Calculated properties

| formula | space group | system | method | remark | result | experiment |
|---|---|---|---|---|---|---|
| SrMg$_4$O$_5$ | C2/m, monoclinic | - | DFT-r2SCAN | - | unit-cell edge length a 10.12 angstrom; b-axis lattice constant 3.056 angstrom; c-axis lattice parameter 8.071 angstrom; theoretical density 3.910 g/cm³; average distance from each atom to its closest neighbor 2.104 angstrom; β (conventional cell) 115.7 degrees | - |
| Pb4Ge7C5 | Pm | at 5 GPa | DFT-r2SCAN | - | unit-cell edge length a 5.364 angstrom; b-axis lattice constant 3.159 angstrom; c-axis lattice parameter 17.21 angstrom; theoretical density 7.957 g/cm³; average distance from each atom to its closest neighbor 2.059 angstrom; smallest first-neighbour distance of carbon 1.425 angstrom | - |
| Ag$_3$AlF$_8$ | C222, orthorhombic | -2% uniaxial strain along [100] | DFT-r2SCAN | - | unit-cell edge length a 5.453 angstrom; b-axis lattice constant 10.67 angstrom; c-axis lattice parameter 6.295 angstrom; theoretical density 4.557 g/cm³; average distance from each atom to its closest neighbor 1.946 angstrom; smallest first-neighbour distance of fluorine 1.788 angstrom | - |
| tetragonal HfTiRhAu3 | #99 | - | DFT-r2SCAN | - | unit-cell edge length a 3.435 angstrom; c-axis lattice parameter 8.635 angstrom; theoretical density 15.00 g/cm³; average distance from each atom to its closest neighbor 2.774 angstrom | - |
| SbSeBr (antimony selenobromide) | P3m1, trigonal | - | HSE06+D3 | - | unit-cell edge length a 4.015 angstrom; c-axis lattice parameter 6.512 angstrom; theoretical density 5.126 g/cm³; average distance from each atom to its closest neighbor 2.839 angstrom | SbSeBr (Pnma): density = 5.57 g/cm³ (298 K, X-ray) |
| Sn$_4$Se$_3$SC$_4$N$_4$F$_4$ | Pm, monoclinic | - | r2SCAN+rVV10 | - | unit-cell edge length a 7.684 angstrom; b-axis lattice constant 4.302 angstrom; c-axis lattice parameter 12.18 angstrom; theoretical density 3.810 g/cm³; average distance from each atom to its closest neighbor 1.708 angstrom; β (conventional cell) 90.22 degrees | - |
| CaMnAs | P4/nmm, tetragonal | at 4.5 GPa | DFT-PBEsol | - | unit-cell edge length a 3.834 angstrom; c-axis lattice parameter 7.092 angstrom; theoretical density 5.414 g/cm³; average distance from each atom to its closest neighbor 2.570 angstrom; average distance from the Ca site to its 8 nearest neighbors 2.964 angstrom | - |
| Ge2Sn3ZnO6 | P4mm | - | r2SCAN+rVV10 | - | unit-cell edge length a 3.738 angstrom; c-axis lattice parameter 13.45 angstrom; theoretical density 5.854 g/cm³; average distance from each atom to its closest neighbor 2.090 angstrom | - |
| CO$_2$ (carbon dioxide) | Pbcn, orthorhombic | - | r2SCAN+D3(BJ) | doubtful | unit-cell edge length a 4.792 angstrom; b-axis lattice constant 6.261 angstrom | - |
| lonsdaleite silicon | - | - | DFT-r2SCAN | - | unit-cell edge length a 3.832 angstrom; c-axis lattice parameter 6.342 angstrom; theoretical density 2.313 g/cm³; average distance from each atom to its closest neighbor 2.353 angstrom | a = 3.8, c = 6.28 Å (Si(IV), hexagonal hP4, 293 K, metastable phase); Si (cubic, Fd-3m): density = 2.328 g/cm³ (300 K) |
| CdHfF$_6$ | P4/mmm, tetragonal | - | DFT-r2SCAN | - | unit-cell edge length a 4.189 angstrom; c-axis lattice parameter 8.883 angstrom; theoretical density 4.312 g/cm³; average distance from each atom to its closest neighbor 2.022 angstrom; longest center-to-vertex distance in the F coordination polyhedron 2.095 angstrom | - |
| Ag4Zn2TiGeSe8 | C2 | - | DFT-r2SCAN | - | unit-cell edge length a 8.472 angstrom; b-axis lattice constant 11.10 angstrom; c-axis lattice parameter 8.480 angstrom; theoretical density 5.476 g/cm³; average distance from each atom to its closest neighbor 2.462 angstrom; β (conventional cell) 90.06 degrees | - |
| CaIrO3-type magnesium metagermanate | - | -2% biaxial strain in the (100) plane | DFT-r2SCAN | - | unit-cell edge length a 2.825 angstrom; b-axis lattice constant 9.149 angstrom; c-axis lattice parameter 6.793 angstrom; theoretical density 5.483 g/cm³; average distance from each atom to its closest neighbor 1.912 angstrom; smallest first-neighbour distance of germanium 1.863 angstrom | unstrained MgGeO3 (ilmenite, R-3): density = 4.97 g/cm³ |
| TiIrCuIn | F-43m | +0.8% biaxial strain in the (111) plane | DFT-r2SCAN | - | unit-cell edge length a 6.307 angstrom; theoretical density 11.08 g/cm³; average distance from each atom to its closest neighbor 2.691 angstrom; smallest first-neighbour distance of copper 2.698 angstrom; longest center-to-vertex distance in the Cu coordination polyhedron 2.742 angstrom; lattice strain Δd/d$_0$ of the (111) planes -0.735 % | - |
| trigonal barium disilicide | - | - | DFT-r2SCAN | - | unit-cell edge length a 4.054 angstrom; c-axis lattice parameter 5.379 angstrom; theoretical density 4.198 g/cm³; average distance from each atom to its closest neighbor 2.731 angstrom | a = 4.065, c = 5.347 Å (polycrystal, powder XRD), density = 4.26 g/cm³ (high-pressure form, EuGe2 type) |
| Ti$_3$In$_5$ | Pmmm, orthorhombic | - | DFT-PBEsol | - | unit-cell edge length a 4.176 angstrom; b-axis lattice constant 4.286 angstrom; c-axis lattice parameter 8.621 angstrom; theoretical density 7.724 g/cm³; average distance from each atom to its closest neighbor 2.935 angstrom | - |
| Ba3In2O6 | I4/mmm | - | DFT-r2SCAN | - | unit-cell edge length a 4.207 angstrom; c-axis lattice parameter 21.65 angstrom; theoretical density 6.392 g/cm³; average distance from each atom to its closest neighbor 2.255 angstrom; smallest first-neighbour distance of barium 2.560 angstrom; longest center-to-vertex distance in the Ba coordination polyhedron 2.779 angstrom | a = 4.192, c = 21.689 Å (diffraction) |
| RhSnTe | P2$_1$/c, monoclinic | - | DFT-r2SCAN | - | unit-cell edge length a 6.725 angstrom; b-axis lattice constant 6.642 angstrom; c-axis lattice parameter 6.818 angstrom; theoretical density 8.541 g/cm³; average distance from each atom to its closest neighbor 2.635 angstrom; β (conventional cell) 116.9 degrees | - |
| MnTaSe$_3$ | P2$_1$/m, monoclinic | at 4 GPa | rVV10 | - | unit-cell edge length a 6.722 angstrom; b-axis lattice constant 3.398 angstrom; c-axis lattice parameter 9.101 angstrom; theoretical density 7.974 g/cm³; average distance from each atom to its closest neighbor 2.511 angstrom; smallest first-neighbour distance of manganese 2.436 angstrom | - |
| Al$_3$N$_2$As | Cmc2$_1$, orthorhombic | +0.75% biaxial strain in the (001) plane | DFT-HSE06 | - | unit-cell edge length a 10.36 angstrom; b-axis lattice constant 5.849 angstrom; c-axis lattice parameter 5.349 angstrom; theoretical density 3.768 g/cm³; average distance from each atom to its closest neighbor 2.004 angstrom; smallest first-neighbour distance of nitrogen 1.909 angstrom | - |
| Au$_7$Cu$_2$In$_2$ | Immm, orthorhombic | +1.5% biaxial strain in the (001) plane | DFT-r2SCAN | - | unit-cell edge length a 3.817 angstrom; b-axis lattice constant 8.243 angstrom; c-axis lattice parameter 12.65 angstrom; theoretical density 14.48 g/cm³; average distance from each atom to its closest neighbor 2.769 angstrom; smallest first-neighbour distance of indium 2.812 angstrom | - |
| MnZnGa$_4$O$_8$ | F$\bar{4}$3m, cubic | -2% biaxial strain in the (111) plane | DFT-r2SCAN | - | unit-cell edge length a 8.335 angstrom; theoretical density 6.052 g/cm³; average distance from each atom to its closest neighbor 1.973 angstrom; smallest first-neighbour distance of zinc 1.964 angstrom; longest center-to-vertex distance in the Zn coordination polyhedron 1.990 angstrom; lattice strain Δd/d$_0$ of the (111) planes 1.495 % | - |
| Ag$_2$BrI | - | sheet | DFT-r2SCAN | - | unit-cell edge length a 4.429 angstrom; average distance from each atom to its closest neighbor 2.783 angstrom; vertical distance between the top and bottom atoms 4.030 angstrom | - |
| In2Al4PSb5 | Cm | -1.2% biaxial strain in the (001) plane | DFT-HSE06 | - | unit-cell edge length a 22.40 angstrom; b-axis lattice constant 4.322 angstrom; c-axis lattice parameter 7.618 angstrom; theoretical density 4.660 g/cm³; average distance from each atom to its closest neighbor 2.586 angstrom; smallest first-neighbour distance of phosphorus 2.377 angstrom | - |
| HfZrTi$_2$Pd$_4$Cu$_4$Ga$_4$ | I$\bar{4}$2m, tetragonal | at 7.5 GPa | DFT-r2SCAN | - | unit-cell edge length a 6.022 angstrom; c-axis lattice parameter 12.58 angstrom; theoretical density 9.643 g/cm³; average distance from each atom to its closest neighbor 2.614 angstrom; smallest first-neighbour distance of hafnium 2.675 angstrom; longest center-to-vertex distance in the Hf coordination polyhedron 3.165 angstrom | - |
| Si$_7$Ge$_2$Sn$_5$ | R3m, rhombohedral | at 4 GPa | DFT-r2SCAN | - | unit-cell edge length a 4.086 angstrom; c-axis lattice parameter 70.16 angstrom; theoretical density 4.593 g/cm³; average distance from each atom to its closest neighbor 2.438 angstrom; smallest first-neighbour distance of silicon 2.310 angstrom; longest center-to-vertex distance in the Si coordination polyhedron 2.550 angstrom | - |
| C10H10FeN4O10 | P-1 | at 4.5 GPa | r2SCAN+rVV10 | - | unit-cell edge length a 4.483 angstrom; b-axis lattice constant 6.047 angstrom; c-axis lattice parameter 11.83 angstrom; theoretical density 2.337 g/cm³; average distance from each atom to its closest neighbor 1.173 angstrom; smallest first-neighbour distance of nitrogen 1.032 angstrom | C10H10FeN4O10 (P-1): a = 4.929, b = 6.426, c = 12.281 Å (single crystal, 298 K, single-crystal X-ray diffraction, on the paper's own axes) |
| C$_6$H$_4$Br$_2$O$_2$Se | Pc, monoclinic | at 2 GPa | r2SCAN+D3(BJ) | - | unit-cell edge length a 3.783 angstrom; b-axis lattice constant 10.75 angstrom; c-axis lattice parameter 9.480 angstrom; theoretical density 3.126 g/cm³; average distance from each atom to its closest neighbor 1.349 angstrom; smallest first-neighbour distance of oxygen 1.350 angstrom | C6H4Br2O2Se (Pc): a = 4.015, b = 11.236 Å (120 K, X-ray diffraction, on the paper's own axes) |
| SnPtO4 | Cmmm | +0.75% biaxial strain in the (100) plane | DFT-r2SCAN | - | unit-cell edge length a 6.523 angstrom; b-axis lattice constant 6.649 angstrom; c-axis lattice parameter 3.222 angstrom; theoretical density 8.978 g/cm³; average distance from each atom to its closest neighbor 2.014 angstrom; smallest first-neighbour distance of platinum 1.992 angstrom | - |
| Hg$_2$MgZnSe$_4$ | C2, monoclinic | - | DFT-HSE06 | - | unit-cell edge length a 8.475 angstrom; b-axis lattice constant 12.00 angstrom; c-axis lattice parameter 5.994 angstrom; theoretical density 6.214 g/cm³; average distance from each atom to its closest neighbor 2.538 angstrom | - |
| Ba$_2$IrAl | R3m, rhombohedral | - | DFT-PBEsol | - | unit-cell edge length a 4.343 angstrom; c-axis lattice parameter 25.83 angstrom; theoretical density 5.831 g/cm³; average distance from each atom to its closest neighbor 2.917 angstrom | - |
| C$_{30}$H$_{36}$Br$_2$N$_2$S$_4$ | P$\bar{1}$, triclinic | - | HSE06+D3 | doubtful: two programs disagree under rVV10 | unit-cell edge length a 4.565 angstrom | - |